First-principles data

CsICl2 [R-3m] by RPBE (remark: doubtful: it relaxed to a cell whose proportions differ from the given one's by over 8%) → atomic volume 47 Å³ per atom [expt.: volume = 35.27 Å³/atom (diffraction)]
tetragonal RbZn4As3 [P4/mmm], -1.5% (001) biaxial strain by DFT-LDA → atomic volume 21 Å³ per atom [expt.: unstrained RbZn4As3 (P4/mmm): volume = 22.52 Å³/atom (200 K, diffraction)]
monoclinic Ba2LaTaO6 [C2/m] by PW91 → atomic volume 17 Å³ per atom
orthorhombic tridymite (silicon(IV) oxide) [C222_1] by DFT (PBE) → atomic volume 16 Å³ per atom [expt.: volume = 15.08 Å³/atom (diffraction)]
monoclinic Ga3AlO6 [Cm] by GFN1-xTB (tight binding) → atomic volume 11 Å³ per atom
tetragonal CsMn2P2 [I4/mmm] by PET-OMat-S (machine-learned potential) → atomic volume 22 Å³ per atom [expt.: volume = 23.87 Å³/atom (diffraction)]
trigonal germanium(IV) selenide (GeSe2) [P-3m1] by optB88-vdW → atomic volume 24 Å³ per atom
2H-silver gallate by LDA+U → atomic volume 12 Å³ per atom [expt.: AgGaO2 (Pna21): volume = 13.59 Å³/atom (293 K, diffraction)]
beta-tritin tetranitride [P6_3/m] by MACE-MPA-0+D3(BJ) (machine-learned potential) → atomic volume 17 Å³ per atom
cubic caesium lead bromide, -1.5% uniaxial strain parallel to [110] by LAK → atomic volume 43 Å³ per atom [expt.: unstrained CsPbBr3 (Pm-3m): volume = 40.45 Å³/atom (diffraction)]
Al2InGa3Sb6 [P31m], +2.4% biaxial strain in the (0001) plane by DFT (PBEsol) → atomic volume 31 Å³ per atom
cubic nickel monoarsenide (NiAs) [Fm-3m] by revPBE → atomic volume 15 Å³ per atom [expt.: NiAs (P63/mmc): volume = 14.07 Å³/atom (diffraction)]
orthorhombic YScIn2N4 [Pmmm], +1% uniaxial strain parallel to [001] by PET-MAD-S 1.6 (machine-learned potential) → atomic volume 13 Å³ per atom
hexagonal YGa2 [P6/mmm] by DFT (PBEsol) → atomic volume 20 Å³ per atom [expt.: volume = 21.10 Å³/atom (diffraction)]
monoclinic CoRh [C2/m] by DFT (PBE) → atomic volume 13 Å³ per atom
PbSiAs2 [R3m] by revPBE+D3(BJ) → atomic volume 27 Å³ per atom
scheelite-type potassium tetraoxoruthenate(VII) by DFT (PBE) → atomic volume 18 Å³ per atom [expt.: volume = 17.03 Å³/atom (diffraction)]
trigonal WTi3CN3 [P3m1], +0.5% uniaxial strain parallel to [11-20] by GFN1-xTB (tight binding) → atomic volume 10 Å³ per atom
orthorhombic Al3PAsSb [Imm2] by PET-OMAD-S+D3(BJ) (machine-learned potential) → atomic volume 23 Å³ per atom
CsCl-type AuZn, under 15 GPa pressure by r2SCAN meta-GGA → atomic volume 14 Å³ per atom [expt.: AuZn (Pm-3m) at ambient pressure: volume = 16.23 Å³/atom (diffraction)]
C54-titanium disilicide by SevenNet-0 (machine-learned potential) → atomic volume 14 Å³ per atom [expt.: volume = 14.14 Å³/atom (diffraction)]
Ti2TaAlC2 [P63/mmc] by PET-OMat-S (machine-learned potential) → atomic volume 13 Å³ per atom
monoclinic YSc4GaN6 [Cm] by DFT (PBEsol) → atomic volume 12 Å³ per atom
orthorhombic FeNiCl4 [Cmmm] by DFT (PBE) → atomic volume 20 Å³ per atom